Computed values

Crystal & Space group & System & experiment & Functional & Remark & Result \\
\hline
silicon nitride & Fd-3m, cubic & at the lattice parameters of Ge3N4 & unstrained Si3N4 (amorphous): Poisson's ratio = 0.27 (298 K); unstrained Si3N4 (phase not stated): longitudinal speed of sound = 10.9 km/s (ceramic, average over several tests, plate impact tests), transverse speed of sound = 6204 m/s (ceramic), Debye temperature = 1248 K & PBE & - & Poisson's ratio (Hill average) 0.039; longitudinal speed of sound in a polycrystal 9.558 km/s; transverse speed of sound in a polycrystal 6.619 km/s; elastic Debye temperature 986.3 K \\
RbAu5 & P6/mmm, hexagonal & at the lattice parameters of KAu5 & - & PBEsol & - & density of states within about 0.2 eV of the Fermi level 0.209 states/eV per atom \\
PtS2 & - & sheet & - & PBE & - & electron affinity 4.70 eV \\
LaYLu2O6 & P-3m1, trigonal & - & - & SevenNet-0 (machine-learned potential) & - & formation energy -3.59 eV/atom \\
NaPbI3 & Pm-3m, cubic & - & - & LDA & - & formation energy -0.94 eV/atom \\
Ti2W3CN4 & P3m1, trigonal & - & - & PBEsol & - & volume 9.9 Å³/atom \\
HoOs2Pb2 & I4/mmm, tetragonal & at the lattice parameters of HoOs2Sn2 & - & PBEsol & - & density of states within about 0.2 eV of the Fermi level 1.444 states/eV per atom; spin polarisation near the Fermi level -50.39 %; largest spin moment on one atom 3.521 μB \\
Zn8S7Se & P3m1 & - & - & PET-OMat-S (machine-learned potential) & - & volume 20.6 Å³/atom \\
Hg2Zn5S6Te & R3m, rhombohedral & - & - & LDA & - & bulk modulus 73 GPa \\
Fe2Co3Pt3 & P-4m2, tetragonal & - & - & PBE & - & density of states within about 0.2 eV of the Fermi level 0.826 states/eV per atom; spin polarisation near the Fermi level -54.16 %; largest spin moment on one atom 3.003 μB \\
vanadium diselenide & - & 2D sheet, +2% equibiaxial in-plane strain & - & PBE & - & mean distance to the nearest neighbour 2.525 Å; height between the outermost atoms 3.167 Å; shortest distance from V to its first shell of neighbours 2.525 Å; longest distance from V to its first shell of neighbours 2.525 Å \\
InAlPSb & Pmm2 & +1% biaxial strain in the (001) plane & - & PET-OMat-S (machine-learned potential) & without LO-TO splitting & highest zone-center phonon 343 cm-1 \\
MoTi2N3 & P-3m1, trigonal & - & - & SCAN & - & volume 9.7 Å³/atom \\
AlIn3N4 & Pm-3m, cubic & at the lattice parameters of ScIn3N4 & - & PET-OMAD-S (machine-learned potential) & - & longitudinal speed of sound in a polycrystal 6.256 km/s; transverse speed of sound in a polycrystal 3.644 km/s; elastic Debye temperature 521.8 K \\
PbSnF2Br2 & P4mm, tetragonal & - & - & PBEsol & doubtful: it includes the strain energy of another functional's geometry & formation energy -1.64 eV/atom \\
WSeTe & - & 2D sheet & - & WC & doubtful & ionization potential 5.33 eV \\
HfWO5 & Pmm2, orthorhombic & - & - & r2SCAN & - & calculated smallest direct gap 0.437 eV \\
ScSr2TaO6 & Pmm2, orthorhombic & - & - & LDA & - & calculated smallest direct gap 1.431 eV \\
CdHgZnTe3 & P3m1, trigonal & - & - & PET-OMAD-S (machine-learned potential) & - & lowest optical phonon at the zone centre (negative if imaginary) 21.33 cm⁻¹ \\
MnFePtCo5 & Pmmm, orthorhombic & ε_[010] = -2%, uniaxial & - & SCAN & - & magnetic moment 2.00 μB/atom \\
Li2TaNbO6 & R3, rhombohedral & - & - & optB88-vdW & doubtful & electron effective mass 1.37 m_e \\
Au4InAg & R3 & -1% biaxial strain in the (0001) plane & - & AM05 & - & density of states within about 0.2 eV of the Fermi level 0.284 states/eV per atom \\
NiCu4 & R-3m, rhombohedral & ε_[0001] = +1.2%, uniaxial & unstrained Cu0.8Ni0.2 (alloy): band gap = 0 eV (metallic, no gap) & AM05 & - & calculated band gap 0.00 eV \\
TaNbS2Te2 & - & 2D sheet & - & PBEsol & - & density of states within about 0.2 eV of the Fermi level 0.839 states/eV per atom \\
CoCuAl2 & P4/mmm, tetragonal & - & - & EAM (force field) & - & lowest optical phonon at the zone centre (negative if imaginary) -53.83 cm⁻¹ \\
La2Se2HI & Pmm2 & -1% biaxial strain in the (100) plane & - & PBEsol & doubtful: the gap is so narrow that the bands may be crossed or inverted & calculated smallest direct gap 0.410 eV \\
SrPbSn2O6 & Pmm2, orthorhombic & - & - & PBEsol & - & bulk modulus 145 GPa \\
MoCrBi4 & C2, monoclinic & ε_[001] = +2%, uniaxial & - & PET-OMat-S (machine-learned potential) & - & volume 27.0 Å³/atom \\
spinel disodium tungstate & - & - & volume = 13.59 Å³/atom (298 K, diffraction) & SevenNet-l3i5 (machine-learned potential) & - & volume 14.3 Å³/atom \\
carbon & Fd-3m, cubic & (111) biaxial strain, ε = -1.5% & unstrained C (diamond, Fd-3m): smallest direct gap = 7.12 eV (onset of direct absorption, natural diamond, optical absorption) & GW (G₀W₀@PBE) & - & calculated smallest direct gap 7.040 eV \\
AuNiCu4Ga4 & P4mm, tetragonal & - & - & PBE & doubtful: the k-mesh, or the interpolation on it, may be too coarse & density of states within about 0.2 eV of the Fermi level 0.356 states/eV per atom \\
SnPbZrTiO6 & Imm2, orthorhombic & +2.4% biaxial strain parallel to (001), zero out-of-plane strain & - & r2SCAN & doubtful & electron effective mass 1.12 m_e \\